We ran r2SCAN+D4 on orthorhombic Cd(OH)<sub>2</sub> in Fdd2, No. 43 and found that its atomic volume is 9 Å^3/atom. Experimentally, Cd(OH)2 (Cm) has a volume of 9.85 Å³/atom (diffraction).
When Bi2OCl2F2 in P-1 is calculated with r2SCAN+rVV10, the atomic volume is 19 Å^3/atom.
When MnRhIr in Pnma is calculated with r²SCAN, the atomic volume is 14 Å^3/atom.
When tetragonal FeB in I4<sub>1</sub>/amd, No. 141 is calculated with r²SCAN, the atomic volume is 8 Å^3/atom. Measurements on FeB (Pnma) find a volume of 8.23 Å³/atom (300 K, diffraction).
When cubic La<sub>3</sub>Ag<sub>3</sub>Sb<sub>4</sub> in I-43d, No. 220 is calculated with r2SCAN+rVV10, the atomic volume is 26 Å^3/atom.
When trigonal YCdSbTe in P3m1, No. 156 is calculated with HSE06, the atomic volume is 32 Å^3/atom.
We ran r2SCAN+U on monoclinic LaMn<sub>7</sub>O<sub>12</sub> in C2/m, No. 12 and found that its atomic volume is 11 Å^3/atom.
We ran r2SCAN+U on monoclinic Pr<sub>2</sub>CoRuO<sub>6</sub> in P2<sub>1</sub>/c, No. 14 and found that its atomic volume is 12 Å^3/atom.
We ran PBE on monoclinic NaLiGeO<sub>3</sub> in Cc, No. 9 and found that its atomic volume is 13 Å^3/atom.
We ran PBE on orthorhombic K<sub>2</sub>Cu<sub>3</sub>InS<sub>4</sub> in C222, No. 21 and found that its atomic volume is 21 Å^3/atom.
When Li4H(NH2)3 in P1 is calculated with HSE06, the atomic volume is 8 Å^3/atom.
When tetragonal NaZnP in P4/nmm, No. 129 is calculated with r²SCAN, the atomic volume is 19 Å^3/atom.
When CsFeCl4 in C2/m is calculated with r2SCAN+U+rVV10, the atomic volume is 26 Å^3/atom. When CsFeCl4 (Pnma) is measured, the volume is 32.85 Å³/atom (diffraction).
We ran PBE on tetragonal NpMgGe in P4/nmm, No. 129 and found that its atomic volume is 22 Å^3/atom.
When orthorhombic K<sub>2</sub>CrO<sub>2</sub> in Immm, No. 71 is calculated with r²SCAN, the atomic volume is 16 Å^3/atom.
We ran r²SCAN on ε-Ag<sub>2</sub>V<sub>4</sub>O<sub>11</sub> and found that its atomic volume is 12 Å^3/atom. Measurements on it find a volume of 12.13 Å³/atom (diffraction).
When cubic TiTaNbMo in F-43m, No. 216 is calculated with r2SCAN+rVV10, the atomic volume is 17 Å^3/atom.
When eta-AuSn<sub>4</sub> in Ccce, No. 68 is calculated with PBE, the atomic volume is 26 Å^3/atom. Experiment gives AuSn4 (Aea2) a volume of 24.84 Å³/atom (diffraction).
We ran r2SCAN+U+rVV10 on hexagonal MoCl<sub>3</sub> in P6<sub>3</sub>/mcm, No. 193 and found that its atomic volume is 25 Å^3/atom. As measured, MoCl3 (C2/c) has a volume of 22.32 Å³/atom (diffraction).
When monoclinic Sc<sub>2</sub>NiPtP<sub>2</sub> in P2<sub>1</sub>/m, No. 11 is calculated with r²SCAN, the atomic volume is 15 Å^3/atom.
When orthorhombic Cs<sub>2</sub>NiAs<sub>2</sub> in Cmcm, No. 63 is calculated with PBE, the atomic volume is 33 Å^3/atom.
When orthorhombic PbPtTe in Pca2<sub>1</sub>, No. 29 is calculated with r2SCAN+rVV10, the atomic volume is 24 Å^3/atom.
When Cs2RhTlH6 in Fm-3m is calculated with r²SCAN, the atomic volume is 17 Å^3/atom.
When tetragonal LaTiSbO in P4/nmm, No. 129 is calculated with r2SCAN+rVV10, the atomic volume is 22 Å^3/atom.